Simulation summary

With r²SCAN, we obtain for monoclinic Sc₄Ti₂C₅ (C2/m, no. 12) a V/N of 13.2 A^3/atom.
With HSE06+D3, we obtain for LiCuI2 (I-42d) a V/N of 28.0 A^3/atom.
With r²SCAN, we obtain for monoclinic Li₂BiSbO₆ (P2/c, no. 13) a V/N of 11.5 A^3/atom.
With r²SCAN, we obtain for monoclinic Si₃N₄ (C2/m, no. 12) a V/N of 11.2 A^3/atom. Measurements on Si3N4 (P63/m) find a volume of 10.39 Å³/atom (150 K, diffraction).
With r2SCAN+rVV10, we obtain for tetragonal LiMgSb (P4₂/mmc, no. 131) a V/N of 24.1 A^3/atom.
With r²SCAN, we obtain for monoclinic Sr₂V₂AsO₃ (P2/c, no. 13) a V/N of 15.4 A^3/atom.
With r²SCAN, we obtain for hexagonal Fe₆Sn₂B (P6̄2m, no. 189) a V/N of 13.2 A^3/atom.
With r2SCAN+rVV10, we obtain for tetragonal chalcocite (Cu₂S) a V/N of 14.3 A^3/atom. Experimentally, it has a volume of 15.02 Å³/atom (diffraction).